DFT results

InGa4BP6 (P3m1); r²SCANh; theoretical largest spacing between adjacent energy levels near the Fermi level: 0.951 eV; theoretical electronic gap between occupied and empty levels: 0.951 eV
TaVO5 (Pnma), Zn dopant on a vanadium site (Zn(V)), sublattice concentration 1/4; hybrid DFT (HSE06) (remark: doubtful); theoretical largest spacing between adjacent energy levels near the Fermi level: 1.071 eV
HgGa2S2Se2 (P1), neutral vacancy on the S sublattice (V(S)) (site 2 of 2), 35 atoms per supercell; hybrid DFT (HSE06); theoretical largest spacing between adjacent energy levels near the Fermi level: 2.279 eV; theoretical electronic gap between occupied and empty levels: 2.279 eV
monoclinic Gd2O3 (C2/m), Eu dopant on a Gd site (Eu(Gd)) (site 2 of 3), sublattice concentration 1/12; DFT (r2SCAN); theoretical largest spacing between adjacent energy levels near the Fermi level: 3.027 eV; theoretical electronic gap between occupied and empty levels: 0.762 eV [experiment: Gd2O3 (C2/m): optical gap = 5.1 eV (roughly, at an unstated temperature, by electron energy-loss spectroscopy, on a thinned polycrystal)]
ZnS (P3m1), Ge dopant on a Zn site (Ge(Zn)) (site 1 of 8), sublattice concentration 1/24; hybrid DFT (HSE06); theoretical largest spacing between adjacent energy levels near the Fermi level: 2.254 eV; theoretical electronic gap between occupied and empty levels: 2.254 eV [experiment: undoped ZnS (zincblende, F-43m): band gap = 3.7 eV (300 K)]
SbN2F5 (Immm); r²SCAN+D3(BJ); theoretical largest spacing between adjacent energy levels near the Fermi level: 5.189 eV; theoretical electronic gap between occupied and empty levels: 5.189 eV
InFeB2O6 (R-3), Zn dopant on an In site (Zn(In)), sublattice concentration 1/4; HISS (remark: not the ground state; doubtful: the run may have ended in a false, metastable or unconverged electronic or spin state); theoretical largest spacing between adjacent energy levels near the Fermi level: 3.896 eV; theoretical electronic gap between occupied and empty levels: 0.000 eV
Bi2O2Te (I4/mmm), Cl substituting for O, 1 in 10; hybrid DFT (HSE06); theoretical largest spacing between adjacent energy levels near the Fermi level: 0.514 eV; theoretical electronic gap between occupied and empty levels: 0.000 eV
TiRuO3 (R-3); DD-RSH-CAM; theoretical largest spacing between adjacent energy levels near the Fermi level: 1.908 eV; theoretical electronic gap between occupied and empty levels: 1.908 eV
BaSiP2O8 (C2/m), S dopant on an O site (S(O)) (4-fold site), sublattice concentration 1/24; DD-r²SCANH; theoretical largest spacing between adjacent energy levels near the Fermi level: 8.461 eV; theoretical electronic gap between occupied and empty levels: 8.461 eV
MgLaNO (Pca21), neutral O vacancy, 32-atom cell; r²SCANh; theoretical largest spacing between adjacent energy levels near the Fermi level: 1.135 eV; theoretical electronic gap between occupied and empty levels: 1.135 eV
jimboite (Mn3B2O6); B3LYP (remark: not the ground state); theoretical largest spacing between adjacent energy levels near the Fermi level: 3.833 eV; theoretical electronic gap between occupied and empty levels: 3.833 eV; maximum local spin moment: 4.431 μ_B
Ac2SH4 (R-3m), neutral S vacancy, 49-atom cell; hybrid DFT (HSE06); theoretical largest spacing between adjacent energy levels near the Fermi level: 1.989 eV; theoretical electronic gap between occupied and empty levels: 1.229 eV
NaBiHf2O6 (R3), neutral interstitial H atom (H(i)), 40 atoms per supercell; DFT (PBEsol); theoretical largest spacing between adjacent energy levels near the Fermi level: 2.276 eV; theoretical electronic gap between occupied and empty levels: 0.125 eV
MgPbSSe (P-6m2), P substituting for S (next to 6 Mg), 1 in 8; M08-SO (remark: doubtful); theoretical largest spacing between adjacent energy levels near the Fermi level: 2.036 eV; theoretical electronic gap between occupied and empty levels: 2.036 eV
FrSbO3 (R-3); hybrid DFT (HSE06); theoretical largest spacing between adjacent energy levels near the Fermi level: 4.036 eV; theoretical electronic gap between occupied and empty levels: 4.036 eV
MgHgSe2 (Pmn2_1), neutral interstitial O atom (O(i)), 32 atoms per supercell; hybrid DFT (HSE06); theoretical largest spacing between adjacent energy levels near the Fermi level: 1.349 eV; theoretical electronic gap between occupied and empty levels: 1.349 eV
TeSe2 (C2); HSE06+D3(BJ); theoretical largest spacing between adjacent energy levels near the Fermi level: 1.226 eV; theoretical electronic gap between occupied and empty levels: 1.226 eV
Al3B5N5P3 (P1); TASK; theoretical largest spacing between adjacent energy levels near the Fermi level: 1.070 eV; theoretical electronic gap between occupied and empty levels: 1.070 eV
tetragonal SrHfO3 (I4/mcm), Te dopant on a Hf site (Te(Hf)), doped with 25% tellurium; hybrid DFT (HSE06) (remark: doubtful: the cell's symmetry or starting geometry may have kept it from a lower structure); theoretical largest spacing between adjacent energy levels near the Fermi level: 3.308 eV; theoretical electronic gap between occupied and empty levels: 3.308 eV [experiment: undoped SrHfO3 (cubic perovskite, Pm-3m): band gap = 6.1 eV]
ScTl2BiS4 (P2/m); hybrid DFT (HSE06); theoretical largest spacing between adjacent energy levels near the Fermi level: 1.170 eV; theoretical electronic gap between occupied and empty levels: 1.170 eV
MgTe (R3m), Se dopant on a Te site (Se(Te)) (site 1 of 3), sublattice concentration 1/21; hybrid DFT (HSE06); theoretical largest spacing between adjacent energy levels near the Fermi level: 3.253 eV; theoretical electronic gap between occupied and empty levels: 3.253 eV [experiment: undoped MgTe (F-43m): band gap = 3.6 eV]
YAgSeTe (Cmm2), neutral Se interstitial (Se(i)), 32 atoms per supercell; r²SCAN0; theoretical largest spacing between adjacent energy levels near the Fermi level: 2.294 eV; theoretical electronic gap between occupied and empty levels: 2.294 eV
Ba2RuInO6 (Fm-3m), P substituting for O, 1 in 18; hybrid DFT (HSE06) (remark: not the ground state); theoretical largest spacing between adjacent energy levels near the Fermi level: 1.257 eV; theoretical electronic gap between occupied and empty levels: 1.257 eV; total spin moment ms of the cell: 8 μ_B; maximum local spin moment: 1.796 μ_B